Task: estimate the HSE06+D3(BJ) result for Nb3 S5 Se1 (R3).
Answer: density of states within about 0.2 eV of the Fermi level 0.423 states/eV per atom

Task: estimate the LDA (VWN) result for Ge1 N1 Sc2 (P6_3/mmc).
Answer: density of states within about 0.2 eV of the Fermi level 0.299 states/eV per atom

Task: estimate the HSE12s result for B1 In1 Sb2 (P-4m2) (uniaxial strain ∥ [100]: -2%).
Answer: density of states within about 0.2 eV of the Fermi level 0.044 states/eV per atom, energy relative to the unstrained cell 3.286 meV/atom and uniaxial stress, positive in tension -2.065 GPa

Q: What does HSE06+D3 give for 3R-tungsten disulfide (R3m) (uniaxial strain ∥ [1-100]: -2.4%) (remark: without LO-TO splitting)?
A: The highest zone-center phonon frequency is 462 cm-1.
Measurements on WS2 (P63/mmc) find a highest zone-centre phonon of 438 cm⁻¹ (at 300 K, by infrared reflectance, on a pressed pellet).

Task: estimate the LAK result for Al1 Fe1 Ge1 (P4/nmm) (remark: doubtful: it includes the strain energy of another functional's geometry).
Answer: formation energy 0.15 eV/atom

Task: estimate the PET-OMat-S (machine-learned potential) result for GaSn2 (C2/m).
Answer: lowest optical phonon at the zone centre (negative if imaginary) 17.93 cm⁻¹

Task: estimate the r2SCAN+D3(BJ) result for F5 Se2 Si1 (C2/m) (remark: without LO-TO splitting).
Answer: highest zone-center phonon frequency 830 cm-1

Task: estimate the N12-SX result for Cu2 Hg1 In2 S2 Se3 (Cm).
Answer: theoretical band gap 0.69 eV

Task: estimate the BEEF-vdW result for In1 La1 Sc1 Sn1 (F-43m).
Answer: volume 27.4 Å³/atom

Q: What does rVV10 give for PtPdSe4 (C2/m) (+0.75% biaxial strain in the (100) plane)?
A: The density of states within about 0.2 eV of the Fermi level is 0.374 states/eV per atom, the energy relative to the unstrained cell is 1.040 meV/atom and the mean in-plane stress, positive in tension is 1.059 GPa.

Q: What does LDA give for Cd2 Cs2 Sn1 Te4 (C2/m)?
A: The theoretical band gap is 0.83 eV.

Task: estimate the HSE06 result for Mg2 S1 Te4 Zn3 (R3m).
Answer: theoretical smallest direct gap 1.397 eV

Q: What does SCAN give for As1 Cd1 Pd5 (P4/mmm)?
A: The volume is 15.9 Å³/atom.

Task: estimate the PBEsol result for As2 Ba1 Mg2 O8 (R-3) (under 4.5 GPa pressure).
Answer: lowest optical phonon at the zone centre (negative if imaginary) 100.3 cm⁻¹, mean electronic relative permittivity 3.365, long-wavelength refractive index (mean over directions) 1.835 and birefringence (extraordinary less ordinary index) -0.025

Q: What does Stillinger-Weber (force field) give for CdHgZn2S4 (Cm) (+0.75% uniaxial strain along [010])?
A: The volume is 22.3 Å³/atom.

Task: estimate the Stillinger-Weber (force field) result for Hg1 S1 Te3 Zn3 (R3m).
Answer: lowest optical phonon at the zone centre (negative if imaginary) 35.21 cm⁻¹

Q: What does PBE0+SOC give for Ge3 S2 Se2 Sn1 (Cmmm)?
A: The volume is 22.3 Å³/atom.

Task: estimate the LDA result for S2 Se1 Te5 Zr4 (P1) (remark: doubtful: it includes the strain energy of another functional's geometry).
Answer: energy of mixing from Zr2SSe3 and Zr2STe3 in the Cm structure 1.474 meV/atom

Q: What does HSE06 give for Ge3 Pb4 Sn1 (P3m1)?
A: The elastic constant C33 is 75.57 GPa, the elastic constant C44 is 16.70 GPa, the Poisson's ratio (Hill average) is 0.317, the longitudinal speed of sound in a polycrystal is 2.892 km/s, the transverse speed of sound in a polycrystal is 1.496 km/s and the elastic Debye temperature is 154.8 K.

Task: estimate the PBEsol result for W2N (ditungsten nitride) (P6_3/mmc) (-0.8% (0001) biaxial strain).
Answer: volume 11.8 Å³/atom

Q: What does PBEsol give for K1 O2 Rb1 Tl2 (Cm) (-1.6% (010) biaxial strain)?
A: The volume is 23.6 Å³/atom.

Task: estimate the MACE-MPA-0 (machine-learned potential) result for Al3 Cu1 Ni1 Rh1 (P4mm) (remark: without LO-TO splitting).
Answer: highest zone-center phonon frequency 340 cm-1

Q: What does HSE06 give for In5Al2As4P3 (R3m) (+4.5% shear strain between [1-100] and [0001]) (remark: without LO-TO splitting)?
A: The highest zone-center phonon frequency is 438 cm-1.

Task: estimate the MACE-MPA-0 (machine-learned potential) result for Al1 In3 N1 P3 (Cm) (+3.6% [001]/[010] shear strain).
Answer: energy relative to the unstrained cell 2.587 meV/atom and shear stress 1.101 GPa

Q: What does MACE-MPA-0 (machine-learned potential) give for Ag1 Sb1 Sr2 (R-3m) (remark: without LO-TO splitting)?
A: The highest zone-center phonon frequency is 109 cm-1.

Task: estimate the PBEsol result for CrB-type scandium monosilicide (remark: without LO-TO splitting).
Answer: highest zone-center phonon frequency 399 cm-1

Q: What does r2SCAN-L give for Ag2MnPbS4 (I-42m)?
A: The net magnetic moment is 0.38 μB/atom.

Q: What does r2SCAN give for Ag6 Al1 In1 (P4/mmm)?
A: The phonon-limited resistivity at 300 K is 6.4 μΩ cm.

Q: What does PET-OMAD-S (machine-learned potential) give for As3 In6 N1 P2 (P3m1) (-2% (0001) biaxial strain)?
A: The lowest optical phonon at the zone centre (negative if imaginary) is 26.49 cm⁻¹.

Task: estimate the SOGGA result for MoPt2Ni (P4/mmm).
Answer: volume 13.8 Å³/atom

Q: What does HLE17 give for Cu1 F1 Se1 Sr1 (P4/nmm) (+2% strain along the [110] axis, no transverse cell relaxation)?
A: The theoretical smallest direct gap is 2.160 eV.
Experimentally, Cu1 F1 Se1 Sr1 (P4/nmm) has an optical gap of 2.8 eV (at an unstated temperature, by optical transmission, on a film).

Task: estimate the SevenNet-0 (machine-learned potential) result for Ca1 Y1 Zn1 (Cm).
Answer: volume 28.1 Å³/atom